Q: What does PBE give for LaNi2Sn2 in P4/nmm?
A: The atomic volume is 20.7 A^3/atom.

Q: What does PBE give for hexagonal Zr5Pb3 in P63/mcm, hexagonal?
A: The theoretical density is 9.39 g/cc, the energy relative to the most stable decomposition products is -9 meV/atom, the cohesive energy per atom is 5.23 eV atom⁻¹ and the electronic DOS g(EF) is 0.64 per eV per atom.

Task: estimate the HSE06 result for rhombohedral lithium hexahydroxoplatinate(IV) (Li2Pt(OH)6) in R-3, rhombohedral.
Answer: theoretical energy band gap 4.65 eV

Q: What does r2SCAN give for orthorhombic MgIrAl in Pnma, orthorhombic?
A: The net spin moment is 0.00 μ_B/atom.

Q: What does PBE give for orthorhombic V3CoB4 in Immm, orthorhombic?
A: The ΔEf is -0.38 eV atom⁻¹.

Task: estimate the r²SCAN+U result for BaCeF6 in Cmme.
Answer: shear modulus G 15 GPa and Young's modulus E 41 GPa

Task: estimate the r2SCAN result for beta-zirconium in Im-3m, cubic.
Answer: atomic volume 22.9 A^3/atom
In experiments on it, the volume is 23.72 Å³/atom (diffraction).

Task: estimate the HSE06 result for defect chalcopyrite zinc gallium telluride in I-4, tetragonal.
Answer: theoretical energy band gap 1.89 eV
In the lab, ZnGa2Te4 (I-4) shows a band gap of 1.35 eV (defect chalcopyrite, 298 K).

Q: What does r²SCAN+rVV10 give for K2H2S3O11 in C2?
A: The ΔEf is -1.58 eV atom⁻¹.

Q: What does r²SCAN+rVV10 give for Cs5I4Br in P4/mmm?
A: The theoretical density is 4.62 g/cc, the energy relative to the most stable decomposition products is 5 meV/atom and the cohesive energy per atom is 2.97 eV atom⁻¹.

Task: estimate the r²SCAN+rVV10 result for tetragonal MnZnP in P4/nmm, tetragonal.
Answer: theoretical energy band gap 0.00 eV

Task: estimate the r2SCAN result for hexagonal GdScTiB6 in P6mm, hexagonal.
Answer: B0 198 GPa

Task: estimate the r2SCAN result for orthorhombic Y5Fe2Te2 in Cmcm, orthorhombic.
Answer: maximum local magnetic moment 2.37 μ_B, saturation magnetization 0.00 T, absolute value of the spin polarization at EF 0.0 % and energy advantage of parallel spin alignment over the best alternative arrangement -11 meV per magnetic atom

Q: What does r2SCAN give for orthorhombic EuYBrF4 in Pmma, orthorhombic (remark: the magnetic order is undecided)?
A: The maximum local magnetic moment is 6.75 μ_B, the saturation magnetization is 0.62 T and the energy advantage of parallel spin alignment over the best alternative arrangement is 0.0 meV per magnetic atom.

Q: What does PBE give for orthorhombic Hf3Ru2Si3 in Cmcm, orthorhombic?
A: The theoretical density is 10.35 g/cc, the energy relative to the most stable decomposition products is 55 meV/atom, the cohesive energy per atom is 6.65 eV atom⁻¹ and the electronic DOS g(EF) is 0.70 per eV per atom.

Q: What does PBE give for cubic Heusler LuPt2In?
A: The net spin moment is 0.00 μ_B/atom.